First-principles data

Task: estimate the DFT (r2SCAN) result for ScLiCs2Br6 [R-3m].
Answer: formation enthalpy -2.02 eV atom⁻¹

Q: What does DD-r²SCANH with spin-orbit coupling give for Au5Ag3S4 [P-1]?
A: The computed energy band gap is 1.81 eV.

Q: What does DFT-PBE give for OsSe2 [Pa-3]?
A: The cell volume per atom is 18.1 Å³ per atom.
Measurements on OsSe2 (Pa-3) find a volume of 17.52 Å³/atom (diffraction).

Q: What does DFT-PBE give for Mg13Nd3 [R3m]?
A: The cell volume per atom is 25.9 Å³ per atom.

Q: What does DD-RSH-CAM with spin-orbit coupling give for Mg2Cu2Se2S [R3m]?
A: The computed energy band gap is 2.57 eV.

Task: estimate the DFT (r2SCAN) result for Ho2Pd2SbTe [P-4m2].
Answer: cell volume per atom 23.6 Å³ per atom

Q: What does r²SCAN+rVV10 give for ordered TaTe0.5Se1.5 [P3m1]?
A: The cell volume per atom is 23.7 Å³ per atom.

Q: What does DFT (r2SCAN) give for Re6NbB3 [P63mc]?
A: The cell volume per atom is 12.2 Å³ per atom.

Task: estimate the DFT (r2SCAN) result for Fe2MnCs2Se4 [Ibam].
Answer: formation enthalpy -0.99 eV atom⁻¹

Task: estimate the hybrid DFT (HSE06) result for orthorhombic perovskite CaKF3.
Answer: computed minimum direct energy gap 8.99 eV
When it is measured, the band gap is 10.86 eV.

Q: What does diffusion Monte Carlo on cohesion (with LDA's fixed nodes) give for BeNaSb [P63/mmc]?
A: The atomisation energy per atom calculated with diffusion QMC is 2.62 eV atom⁻¹.

Q: What does DFT-PBE give for Zn3Zr5 [P63/mcm]?
A: The cell volume per atom is 19.9 Å³ per atom.